First-principles data

Calculations on YIn2Ga3O9 (P63cm) (temperature: 300) with r2SCAN yield a lattice thermal conductivity in its best direction at 300 K by the Boltzmann equation in r2SCAN of 14.72 W/(m K), a mean lattice thermal conductivity with one isotope of each element at 300 K by the Boltzmann equation in r2SCAN of 13.37 W/(m K), a share of the heat-carrying phonons' scattering that is by four-phonon collisions at 300 K by the Boltzmann equation in r2SCAN of 6.1 %, a free path beyond which half of the heat is carried at 300 K by the Boltzmann equation in r2SCAN of 81.1 nm, a lattice thermal conductivity along a at 300 K by the Boltzmann equation in r2SCAN of 12.58 W/(m K) and a lattice thermal conductivity along b at 300 K by the Boltzmann equation in r2SCAN of 12.58 W/(m K).

With r²SCAN+rVV10, we obtain for LiBaN (Pnma) a Debye mean of the sound speeds of 1.54 km/s, a highest sound speed in any direction of 4.54 km/s, a lowest sound speed in any direction of 0.93 km/s, an acoustic impedance of a polycrystal of 17.0 MRayl and a least lattice thermal conductivity at 300 K by Cahill's model of 0.50 W/(m K).

As measured, Lu2Si2O7 (C2/m) has an optical gap of 7.15 eV (10 K, exciton peak in synchrotron VUV luminescence excitation). As measured, Lu2Si2O7 (thortveitite type, monoclinic, C2/m) has a density of 6.23 g/cm³. Calculations on lutetium disilicate (P41212) with HSE06 yield a calculated least direct gap of 7.12 eV, a calculated band gap with spin-orbit coupling of 6.99 eV, a density of 6.65 g/cm³ and an energy above competing phases of 21 meV/atom.

Calculations on BaLaY3Si3O13 (P63) with HSE06 yield a calculated band gap of 6.06 eV.

Calculations on the (110) surface of ZrPtSn (F-43m) with r2SCAN yield a surface energy of 1.92 J/m².

With r2SCAN, we obtain for Hf2Ta2C2AsP (Pm) a density of 12.15 g/cm³, an energy above competing phases of 25 meV/atom and a cohesive energy of 7.26 eV/atom.

With r²SCAN, for the best-conducting or the mean polarisation, we obtain for Ti3Si (P63/mmc) (remark: above a zero of ε1 at 0.99 eV that is too damped to count) an energy of the lowest plasmon for the best-conducting or the mean polarisation of 17.17 eV.

Calculations on HfTi2N3 (Immm) with r2SCAN yield a formation energy of -1.90 eV per atom.

Calculations on Sr8Zr3TiGe4O24 (Pm-3m) with PBE0 yield a volume of 12.1 Å³ per atom.

With r²SCAN+rVV10, we obtain for RbRhTe2 (P-3m1) a density of 6.30 g/cm³, an energy above competing phases of 10 meV/atom and a cohesive energy of 3.61 eV/atom.

With r2SCAN, we obtain for BaMgPdPtO6 (P-31m) a formation energy of -1.61 eV per atom.

With r2SCAN, we obtain for CsZn2As2(211) (I4/mmm) a work function of 3.96 eV.